orthorhombic Nb3ZrO8 (space group Cmmm), +1.2% (010) biaxial strain | r2SCAN meta-GGA (remark: doubtful: the average over energy may be far from the value at the Fermi level itself, and can even change the other way) | near-Fermi-level density of states (DOS, window half-width ≈ 0.4 eV): 0.841 states/eV per atom
orthorhombic Cd5Hg2SeTe6 (space group Imm2) | PET-OMAD-S+D3(BJ) (machine-learned potential) | minimum optical phonon frequency ω_min at the Γ point (imaginary modes negative): 12.72 1/cm
tetragonal Fe6PdNi (space group P4/mmm) | PET-OMat-S (machine-learned potential) (remark: doubtful: it relaxed to a cell whose proportions differ from the given one's by over 8%; without LO-TO splitting) | highest phonon wavenumber at q = 0 (without LO–TO splitting): 285 1/cm
hexagonal Eu2AgCuAs2 (space group P-6m2), constrained to the Eu2AgCuP2 lattice | DFT (PBEsol) | largest local magnetic moment (spin contribution): 6.549 μB
tetragonal BaWGe (space group P4/nmm), constrained to the BaMnGe lattice | DFT (PBE) | near-Fermi-level density of states (DOS, window half-width ≈ 0.2 eV): 0.685 states/eV per atom
CuGaS2 (space group R-3m), +3% biaxial strain in the (0001) plane, other dimensions held | SevenNet-l3i5 (machine-learned potential) | elastic strain energy: 17.38 meV per atom | ⟨σ_∥⟩ (tension positive): 5.455 GPa
hexagonal Bi2GaInO6 (space group P-6m2) | SevenNet-0+D3(BJ) (machine-learned potential) | bulk elastic modulus: 143 GPa
hexagonal WN (space group P63mc) | PET-MAD-S 1.6 (machine-learned potential) | bulk elastic modulus: 261 GPa; vs lab value: WN (P-6m2): bulk modulus = 342 GPa (powder, hydrostatic volume compression)
trigonal SnSi5 (space group P3m1) | HSE06 hybrid DFT | calculated E_g^dir: 1.074 eV
rhombohedral Cd2Hg3Se3Te2 (space group R3m) | DFT (PBEsol) | calculated electronic band gap: 0.00 eV
trigonal ScGe2SbS5 (space group P3m1) | DFT-LDA | harmonic average of the effective mass of holes over crystal directions: 1.086 m_0 | modulus of rigidity (Hill average): 36.22 GPa | E_VRH: 89.67 GPa | elastic constant C11: 122.2 GPa | elastic constant C12: 34.67 GPa
tetragonal LaOI (space group P4/nmm) | GW (G0W0@PBE) | calculated electronic band gap: 5.42 eV; vs lab value: optical gap = 4.82 eV (powder, diffuse reflectance edge)
SrZrGaSb (space group Amm2), -1% uniaxial strain along [100] | DFT (PBE) | calculated electronic band gap: 0.00 eV
tetragonal CdSnCuO3 (space group P4mm) | PBE+D3(BJ) (remark: doubtful) | near-Fermi-level density of states (DOS, window half-width ≈ 0.4 eV): 0.249 states/eV per atom
trigonal InScN2 (space group P3m1), P3m1 ordering, 38% unlike pairs | r2SCAN meta-GGA | mean atomic volume: 14.9 A^3/atom
B2 RuGa (space group Pm-3m) | DFT (PBEsol) (remark: without LO-TO splitting) | highest phonon wavenumber at q = 0 (without LO–TO splitting): 223 1/cm
fcc Ti, +3% (110) biaxial strain | GFN1-xTB (tight binding) | elastic strain energy: 26.73 meV per atom | ⟨σ_∥⟩ (tension positive): 7.001 GPa
rhombohedral Hg2PF (space group R3m), under 6 GPa pressure | optB88-vdW | near-Fermi-level density of states (DOS, window half-width ≈ 0.2 eV): 0.153 states/eV per atom
NiAs-type MnTe | RPBE | magnetization M: 0.00 μB per atom
rhombohedral MoAl5 (space group R-3c) | DFT (PBE) | mean atomic volume: 15.5 A^3/atom; vs lab value: volume = 15.47 Å³/atom (diffraction)
monoclinic Li2SO3 (space group Cc) | WC | harmonic average of the effective mass of holes over crystal directions: 2.048 m_0
hexagonal Pb2Hf2P3Cl3 (space group P-6m2) | DFT (PBE) (remark: doubtful) | near-Fermi-level density of states (DOS, window half-width ≈ 0.2 eV): 0.532 states/eV per atom
hexagonal TaPbS2 (space group P63/mmc) | DFT-LDA (remark: doubtful) | near-Fermi-level density of states (DOS, window half-width ≈ 0.2 eV): 0.346 states/eV per atom
NiCoIrAl3 (space group P4mm) | DFT (PBE) | formation enthalpy: -0.71 eV per atom
MnS (space group P63/mmc), at 10 GPa | DFT-LDA | Fermi velocity averaged over the Fermi surface: 2.812 10⁵ m/s | largest local magnetic moment (spin contribution): 3.128 μB; vs lab value: MnS (α, Fm-3m) at ambient pressure: ordered moment = 5 μB (for Mn, low temperature, neutron diffraction)
monoclinic MgZnSi2N4 (space group Pc) | DFT (PBEsol) | mean atomic volume: 10.5 A^3/atom
rhombohedral CuZrH6 (space group R-3m) | PET-MAD-S 1.6 (machine-learned potential) (remark: without LO-TO splitting) | highest phonon wavenumber at q = 0 (without LO–TO splitting): 1380 1/cm
orthorhombic LiNiSiO4 (space group Imma) | PBE+U | mean atomic volume: 9.2 A^3/atom
orthorhombic TiNbCo4Al2 (space group Pmm2) | DFT-LDA | near-Fermi-level density of states (DOS, window half-width ≈ 0.2 eV): 0.924 states/eV per atom
cubic K2ReCl6 | DFT (PBEsol) | a-axis lattice constant: 9.774 Å | crystal density: 3.394 g/cm^3 | mean nearest-neighbour distance: 2.595 Å; vs lab value: a = 9.763 Å (120 K, neutron powder diffraction), density = 3.34 g/cm³
tetragonal SrFeNO2 (space group P4/mmm), +2% (001) biaxial strain | DFT (PBE) | magnetization M: 0.40 μB per atom
cubic GeTe (space group Fm-3m) | DFT-LDA | modulus of rigidity (Hill average): 46.87 GPa | E_VRH: 111.4 GPa | elastic constant C11: 179.7 GPa | elastic constant C12: -0.31 GPa | elastic constant C44: 29.31 GPa; vs lab value: GeTe (R3m): shear modulus = 23.4 GPa (ultrasonic pulse-echo time of flight), Young's modulus = 50.9 GPa (resonant ultrasound spectroscopy at room temperature)